Simulation summary

B2 RuAl (Pm-3m) (-3% uniaxial strain along [001]) was studied in DFT (LDA) (remark: without LO-TO splitting), where its highest optical phonon frequency at Γ equals 333 cm⁻¹. Cu1 Ni4 Y1 (Cmmm, #65) was studied in DFT-PBE (remark: without LO-TO splitting), where its highest optical phonon frequency at Γ equals 326 cm⁻¹. Within PBE+D3(BJ), CdI2-type HfS$_2$ (+2.4% biaxial strain in the (0001) plane, other dimensions held) (remark: without LO-TO splitting) is found to have a highest optical phonon frequency at Γ of 319 cm⁻¹. Experimentally, unstrained HfS2 (1T, P-3m1) has a highest zone-centre phonon of 340.2 cm⁻¹ (300 K, Raman scattering). Within DFT-PBEsol, O7 Sb2 Si2 (Fd$\bar{3}$m, #227) (remark: without LO-TO splitting) is found to have a highest optical phonon frequency at Γ of 721 cm⁻¹.